First-principles data

formula & symmetry & case & theory & remark & result & lab value \\
\hline
Li$_{2}$MoO$_{3}$(TeO$_{3}$) & P2$_{1}$/c, No. 14 & at the r²SCAN equilibrium geometry & an optimally tuned hybrid with spin-orbit coupling & - & calculated bandgap energy 5.03 eV & - \\
9R-BaRuO3 & R-3m & - & vdW-DF-cx & - & formation energy -1.97 eV per atom & - \\
CaTiSiO5 & C2/c & - & HSE06 hybrid DFT & - & isotropic shear modulus 79.0 GPa; polycrystalline Young's modulus E 198 GPa; isotropic Poisson's ratio 0.256; second-order elastic constant C$_{11}$ 197 GPa; second-order elastic constant C$_{12}$ 80.9 GPa; second-order elastic constant C$_{13}$ 65.6 GPa & - \\
gray antimony (Sb) & - & - & r²SCAN+rVV10 & - & second-order elastic constant C$_{33}$ 42.5 GPa; second-order elastic constant C$_{44}$ 38.4 GPa; second-order elastic constant C$_{66}$ 39.1 GPa & C33 = 44.6 GPa (rhombohedral, single crystal), C44 = 39.5 GPa (295 K, quoted from Pace et al.), C66 = 34.2 GPa (single crystal, 298 K) \\
strontiofluorite (strontium fluoride) & - & - & HSE06 hybrid DFT & - & bulk modulus 70 GPa & bulk modulus = 68.08 GPa (fluorite, 300 K, isothermal, ultrasonic pulse) \\
CaB4O7 & P21/c & - & PET-OMATPES (a learned potential that was trained on r²SCAN), at its own relaxed structure and not DFT's & - & atomic volume 9.9 A^3/atom & - \\
hexagonal lanthanum oxide & P$\bar{3}$m1, No. 164 & - & r²SCAN, at 300 K with vibrations & - & atomic volume 16.7 A^3/atom & La2O3 (Ia-3): volume = 18.62 Å³/atom (diffraction) \\
fluorapatite (calcium fluoride phosphate) & - & - & vdW-DF-cx & - & calculated bandgap energy 5.76 eV & - \\
La2Ti2O7 & P21 & - & BLYP & of the electrons alone, at long wavelengths & index of refraction (n) 2.29; refractive index anisotropy (Δn) 0.137 & - \\
Gd4GaSbS9 & Aea2 & - & revPBE & - & formation energy -1.50 eV per atom & - \\
zircon-type YAsO4 & I41/amd & - & r²SCAN0 & - & calculated minimum vertical gap between the valence and conduction bands 7.56 eV & - \\
cubic silver molybdate & - & - & HSE06+D3 & D3 may have made this false & atomic volume 14.2 A^3/atom & volume = 14.45 Å³/atom (298 K, diffraction) \\
spinel iron chromium sulfide & - & - & PBE+U & - & atomic volume 18.8 A^3/atom & volume = 17.83 Å³/atom (diffraction) \\
hcp hafnium & P6$_{3}$/mmc, No. 194 & - & r²SCAN0 & - & T$_{D}$ 291 K & Debye temperature = 252 K (99.96% purity) \\
Cs$_{5}$P$_{5}$Se$_{12}$ & P$\bar{4}$, No. 81 & - & DFT (PBEsol) & - & a 13.875 Å; lattice parameter c 7.472 Å & a = 13.968, c = 7.546 Å (292 K, diffraction) \\
chalcopyrite AgInSe2 & I-42d & - & rVV10 & - & calculated bandgap energy 0.00 eV & band gap = 1.24 eV (chalcopyrite, 300 K) \\
cubic niobium-tin & - & - & r²SCANh & - & atomic volume 18.5 A^3/atom & volume = 18.42 Å³/atom (diffraction) \\
YNiAl & P-62m & - & rVV10 & - & formation energy -0.60 eV per atom & - \\
bismuth oxyselenide & I4/mmm, No. 139 & - & r²SCAN+D3 & - & ion-clamped dielectric constant 10.9 & electronic permittivity = 13.3 (single crystal, in the basal plane, infrared reflectivity fit) \\
chalcopyrite CuGaS2 & I-42d & - & r2SCAN meta-GGA & - & ion-clamped dielectric constant 7.43 & electronic permittivity = 6.15 (298 K) \\
L12 Pd$_{3}$Sn & Pm$\bar{3}$m, No. 221 & - & r2SCAN meta-GGA & - & atomic volume 16.1 A^3/atom & volume = 15.71 Å³/atom (diffraction) \\
GdPd3 & Pm-3m & - & LAK & - & Gd spin moment 7.05 Bohr magnetons & - \\
full-Heusler Co$_{2}$VGa & - & - & PET-OMat (a learned potential that was trained on PBE), at its own relaxed structure and not DFT's & - & atomic volume 12.0 A^3/atom & volume = 12.08 Å³/atom (diffraction) \\
chalcopyrite copper gallium telluride & - & - & optB86b-vdW & - & isotropic shear modulus 24.2 GPa; polycrystalline Young's modulus E 62.8 GPa; isotropic Poisson's ratio 0.296; second-order elastic constant C$_{11}$ 72.1 GPa; second-order elastic constant C$_{12}$ 41.4 GPa; second-order elastic constant C$_{13}$ 40.8 GPa & Young's modulus = 60.4 GPa (chalcopyrite, ultrasound) \\
chalcopyrite silver indium sulfide & I$\bar{4}$2d, No. 122 & - & HSE06 hybrid DFT & - & formation energy -0.56 eV per atom & - \\
potassium blue bronze (K$_{3}$Mo$_{10}$O$_{30}$) & - & - & optB88-vdW & - & longitudinal sound speed c$_{l}$ 4.94 km/s; transverse sound velocity 2.95 km/s; T$_{D}$ 369 K & K0.30MoO3 (alloy, C2/m): Debye temperature = 320 K (calorimetric, low-temperature specific heat) \\
Heusler Rh$_{2}$CuSn & - & - & optB86b-vdW & - & atomic volume 14.7 A^3/atom & volume = 14.51 Å³/atom (diffraction) \\
spinel CdFe2O4 & Fd-3m & on the r2SCAN+U structure & G₀W₀@r²SCAN+U & - & calculated bandgap energy 3.62 eV & band gap = 2.3 eV \\
kesterite-type copper zinc germanium sulfide & - & - & r²SCAN-L & - & a 5.325 Å; lattice parameter c 10.554 Å & a = 5.343, c = 10.511 Å (295 K, neutron powder Rietveld refinement) \\
CsTmCdTe3 & Cmcm & on the r2SCAN+rVV10 structure & an optimally tuned hybrid & 4f levels left out & calculated bandgap energy 2.76 eV & band gap = 2.01 eV (orthorhombic) \\
Ag2VI3O11 & Pbca & on the r2SCAN+rVV10 structure & HSE06 hybrid DFT & - & calculated minimum vertical gap between the valence and conduction bands 2.12 eV & - \\
CdSiP2 & I-42d & - & revPBE & without LO-TO splitting & highest-frequency Γ mode without LO–TO splitting 451 cm^-1 & - \\